Computed values

perovskite copper(II) selenite (Pnma, no. 62)
functional: r2SCAN+U+rVV10
magnetic moment: 0.20 Bohr magnetons per atom
experiment: saturation moment per atom = 0.14 μB (powder, magnetometry)

MoCo3Ni3 (P4mm, no. 99)
functional: DFT (r2SCAN)
formation energy per atom: 0.00 eV atom⁻¹